Simulation summary

We ran DFT-PBEsol on wurtz-stannite Cu$_2$MgSiSe$_4$ (ε_[010] = -2.4%, uniaxial) and found that its mean atomic volume is 21.4 Å3/atom. When unstrained Cu2MgSiSe4 (Pmn21) is measured, the volume is 21.98 Å³/atom (293 K, diffraction). When CaMgPd2Al2 [P-3m1] is calculated with DFT-PBEsol, the bulk elastic modulus is 65 GPa. We ran DFT-r2SCAN on PbInTe [R-3m, #166] and found that its N(E) within ~0.2 eV of E$_F$ is 0.163 states/eV per atom. When Sn$_2$Cd$_2$SSe$_2$Te [Pmm2, #25] (lattice fixed to that of Sn$_2$Pb$_2$SSe$_2$Te) is calculated with DFT-r2SCAN, the ⟨d$_{NN}$⟩ is 2.822 Å and the average distance from the Cd site to its 6 nearest neighbors is 3.130 Å. When AlInMgO$_4$ [Imma, #74] is calculated with r2SCAN+D3(BJ), the directionally averaged hole effective mass (harmonic mean) is 1.431 m₀. When TeSe$_3$O$_{12}$ [P2, #3] is calculated with DFT-r2SCAN, the a-axis lattice constant is 4.605 Å, the cell length b is 7.968 Å, the c-axis length is 4.812 Å, the D$_{calc}$ is 5.235 g/cc, the ⟨d$_{NN}$⟩ is 1.804 Å and the conventional unit-cell parameter β is 91.31 deg. We ran DFT-PBEsol on AgLuBaSe$_3$ [Cmcm, #63] and found that its wavenumber of the lowest-lying optical phonon at the Brillouin zone centre (negative if imaginary) is 42.52 cm⁻¹, its mean electronic dielectric constant ε$_∞$ is 7.814 and its polarization-averaged long-wavelength refractive index is 2.795. We ran SOGGA11 on NbAs [I4$_1$md, #109] (biaxially strained by -2.4% in the (100) plane) (remark: without LO-TO splitting) and found that its highest optical phonon frequency at Γ is 265 cm⁻¹. As measured, unstrained NbAs (non-centrosymmetric body-centred tetragonal (NbAs type), I41md) has a highest zone-centre phonon of 268.2 cm⁻¹ (single crystal, 300 K, polarized micro-Raman). When BaSiF$_6$ [Fm-3m, #225] is calculated with DFT-PBEsol, the wavenumber of the lowest-lying optical phonon at the Brillouin zone centre (negative if imaginary) is -28.80 cm⁻¹, the mean electronic dielectric constant ε$_∞$ is 1.822, the polarization-averaged long-wavelength refractive index is 1.350 and the double refraction (n$_e$ − n$_o$) is 0.000. We ran DFT-r2SCAN on Al$_3$GaN$_4$ [R-3m, #166] and found that its a-axis lattice constant is 2.887 Å, its c-axis length is 28.31 Å, its D$_{calc}$ is 5.039 g/cc, its ⟨d$_{NN}$⟩ is 2.033 Å, its minimum first-shell coordination distance d$_{min}$ of Al is 2.021 Å and its distance from Al to its farthest first-shell neighbor is 2.032 Å. When CrMo$_2$W [F-43m, #216] (biaxially strained by -2.25% in the (001) plane) is calculated with DFT-PBEsol (remark: without LO-TO splitting), the highest optical phonon frequency at Γ is 282 cm⁻¹. We ran HISS on LaScPt2Zn [I-4m2] (on the lattice of SrScPt2Zn) and found that its calculated E$_{gap}$ is 0.00 eV. We ran optB88-vdW on Ti$_4$HfS$_4$Se$_6$ [P3m1, #156] and found that its calculated E$_{gap}$ is 0.00 eV. When K2CdSnS4 [I-4] is calculated with optB88-vdW, the conduction-band effective mass is 0.34 m₀. When Sc2CuIn [P4/mmm] is calculated with DFT-PBEsol, the Θ$_D$ (elastic) is 335.2 K. We ran optPBE-vdW on GaAgMgTe$_3$ [Cm, #8] (remark: doubtful: the gap is so narrow that the bands may be crossed or inverted) and found that its calculated lowest direct bandgap is 0.157 eV. When BeMg$_3$Te$_4$ [P-43m, #215] is calculated with DFT (LDA), the mean electronic dielectric constant ε$_∞$ is 6.147, the polarization-averaged long-wavelength refractive index is 2.479 and the double refraction (n$_e$ − n$_o$) is 0.000. When Al$_2$CuAg [R3m, #160] is calculated with DFT-HSE06, the mean atomic volume is 15.3 Å3/atom. We ran DFT-PBEsol on CdCaF$_4$ [P4/mmm, #123] (superlattice period 1 + 1) and found that its E$_{form}$ is -3.06 eV per atom. When Ru$_3$VB [Pm-3m, #221] is calculated with DFT-PBEsol, the bulk elastic modulus is 278 GPa. When AlGaInSb$_3$ [Pmm2, #25] is calculated with DFT-r2SCAN, the E$_{form}$ is -0.23 eV per atom. When GaAgYCa [F-43m, #216] is calculated with OFR2, the E$_{form}$ is -0.43 eV per atom. We ran DFT-r2SCAN on MnTa$_4$ [I4/m, #87] and found that its a-axis lattice constant is 7.274 Å, its c-axis length is 3.130 Å, its D$_{calc}$ is 15.62 g/cc and its ⟨d$_{NN}$⟩ is 2.681 Å. We ran DFT-r2SCAN on Mn$_2$V [C2/m, #12] (lattice fixed to that of VMo$_2$) (remark: doubtful; without LO-TO splitting) and found that its highest optical phonon frequency at Γ is 274 cm⁻¹.